Calculated properties

Crystal & Symmetry & Case & measured & Functional & Remark & Result \\
\hline
BaZnIn & C2/m & neutral In interstitial, 24-atom cell, from the pure elements & - & SG4 & doubtful: it includes the strain energy of another functional's geometry & defect formation energy -0.1 eV \\
Ni$_{3}$Mo & Pm-3n & neutral nickel vacancy defect (Vac$_{\mathrm{Ni}}$), 32-atom host supercell, Ni-rich regime & - & PBEsol & - & defect formation energy 1.6 eV \\
Al$_{2}$InP$_{3}$ & Cc & - & - & HSE06 & - & computed largest eigenvalue gap in the neighborhood of the Fermi level 2.314 eV; computed energy separation between the highest filled and lowest empty states 2.314 eV \\
Sc$_{2}$YTe$_{4}$ & C2/m & (001) facet, 19.2 Å thick film & - & r2SCAN+SOC & doubtful: it includes the strain energy of another functional's geometry & surface energy γ 0.9 J m⁻² \\
Nd$_{2}$LiO$_{3}$H & Immm & (010) facet, 3.6 Å thick film & - & r²SCAN & - & ionization energy 3.7 eV \\
Zr$_{7}$Hf$_{2}$ & P-62m & niobium dopant on a hafnium site (Nb$_{\mathrm{Hf}}$), 1 of 6 replaced & - & r²SCAN & - & electronic density of states near the Fermi level (within about 0.4 eV) 1.069 states/eV per atom \\
ZrP$_{2}$O$_{6}$F$_{2}$ & - & neutral phosphorus vacancy defect (Vac$_{\mathrm{P}}$) in a sheet, 33-atom simulation cell & - & PBEsol & - & total spin magnetic moment of the cell 1 Bohr magnetons; largest on-site spin moment 0.361 Bohr magnetons \\
SnHf$_{2}$S$_{2}$Se$_{4}$ & P3m1 & phosphorus dopant on a selenium site (P$_{\mathrm{Se}}$) (site 2 of 4), 1 of 16 replaced & - & HSE06+D3(BJ) & - & computed largest eigenvalue gap in the neighborhood of the Fermi level 0.809 eV; computed energy separation between the highest filled and lowest empty states 0.000 eV \\
ScZrZn2 & Fm-3m & (110) surface, 9.3 Å film & - & r²SCAN & - & E$_{vac}$ − E$_{F}$ 4.0 eV \\
Mg3Ge2 & P43212 & In substituting for Ge, 1 in 16 & - & PBEsol & - & lattice parameter a 5.338 Å; unit cell dimension c 13.94 Å; mean dopant–neighbour distance over the 10 closest atoms 2.986 Å; relative change in mean atomic volume 1.242 % \\
Sn$_{2}$CaK$_{2}$S$_{4}$ & C2/m & (100) facet, 19.5 Å thick film & - & HSE06 & - & EA 2.7 eV \\
Ca3Mg2In3 & Immm & (010) surface, 9.8 Å film & - & PET-OMat-S (machine-learned potential) & - & surface energy γ 0.6 J m⁻² \\
La2Ni3RhGe4 & C222 & Bi substituting for Ge (site 1 of 3), 1 in 12 & - & r²SCAN & - & lattice parameter a 5.999 Å; unit-cell parameter b 6.015 Å; unit cell dimension c 9.876 Å; mean dopant–neighbour distance over the 4 closest atoms 2.586 Å; relative change in mean atomic volume 2.411 % \\
Ni$_{2}$Co$_{5}$Mn & P4/mmm & - & - & EV93 & - & electronic density of states near the Fermi level (within about 0.4 eV) 1.023 states/eV per atom; degree of spin polarisation around E$_{F}$ -56.02 %; largest on-site spin moment 3.267 Bohr magnetons \\
SrCaO4 & C2 & Yb substituting for Ca, 1 in 9 & - & PBEsol & doubtful: two programs disagree under PBEsol & computed largest eigenvalue gap in the neighborhood of the Fermi level 0.247 eV; computed energy separation between the highest filled and lowest empty states 0.247 eV \\
ZnCu$_{3}$Au$_{12}$ & P4/mmm & neutral copper-on-gold antisite (Cu$_{\mathrm{Au}}$) (site 5 of 5), 32-atom simulation cell & - & optPBE-vdW & - & electronic density of states near the Fermi level (within about 0.4 eV) 0.295 states/eV per atom \\
orthorhombic SnTi$_{3}$ & - & (110) facet, 15.0 Å thick film & - & HSEsol & - & E$_{vac}$ − E$_{F}$ 4.7 eV \\
Na4LiI5 & Immm & neutral I vacancy (site 3 of 3), 50-atom cell & - & r2SCAN+D3(BJ)-ATM & - & computed largest eigenvalue gap in the neighborhood of the Fermi level 3.006 eV; computed energy separation between the highest filled and lowest empty states 0.752 eV \\
Ca$_{5}$Se$_{4}$Te & I4/m & (001) facet, 6.0 Å thick film & - & HSE12+SOC & - & computed direct gap E$_{g}$,dir 3.478 eV \\
MgSrGe$_{3}$ & Cmcm & (110) facet, 8.5 Å thick film & - & PBEsol & - & surface energy γ 0.8 J m⁻² \\
Ca4IrO6 & R-3c & P substituting for O, 8.33% P & - & r2SCAN+D3(BJ)-ATM & - & total spin magnetic moment of the cell 1 Bohr magnetons; largest on-site spin moment 0.240 Bohr magnetons \\
PdCo$_{3}$N & Pm-3m & - & PdCo3N (Pm-3m): ordered moment = 1.2 μB (film, for Co, magnetometry) & PBEsol & - & electronic density of states near the Fermi level (within about 0.4 eV) 1.091 states/eV per atom; degree of spin polarisation around E$_{F}$ -57.87 %; largest on-site spin moment 1.506 Bohr magnetons \\
K$_{2}$N$_{2}$F & P-1 & carbon dopant on a nitrogen site (C$_{\mathrm{N}}$), 1 of 14 replaced & - & HSE06 & - & substitution energy -0.9 eV \\
Cr$_{3}$Mo$_{4}$ & I4/mmm & (100) facet, 6.0 Å thick film & - & HISS & - & computed energy gap 0.0 eV \\